Computed values

| Crystal | Space group | Functional | Remark | Result | measured |
|---|---|---|---|---|---|
| AlHfTi | P$\bar{3}$m1 | r2SCAN meta-GGA | - | largest atomic moment 1.29 μB; magnetisation 0.17 T; size of the spin polarisation at Fermi level 4 %; lead of parallel spins over the best other order 33 meV per magnetic atom | - |
| ErGeTi | P4/nmm | r2SCAN meta-GGA | 4f moments left out | largest atomic moment 0.72 μB; magnetisation 0.09 T; size of the spin polarisation at Fermi level 33 %; lead of parallel spins over the best other order 5 meV per magnetic atom | ordered moment 8.6 μB (for Er, 2 K, neutron powder diffraction), saturation moment per atom 2.767 μB (polycrystal, in a saturating field, 2 K, magnetisation isotherm up to 7 T) |
| Br$_2$OY$_2$ | C2/m | r²SCAN+rVV10 | the magnetic order is undecided | largest atomic moment 0.12 μB; magnetisation 0.09 T; size of the spin polarisation at Fermi level 13 % | - |
| HfMoO$_4$ | Cmmm | r2SCAN meta-GGA | the magnetic order is undecided | largest atomic moment 1.16 μB; magnetisation 0.32 T; lead of parallel spins over the best other order 2 meV per magnetic atom | - |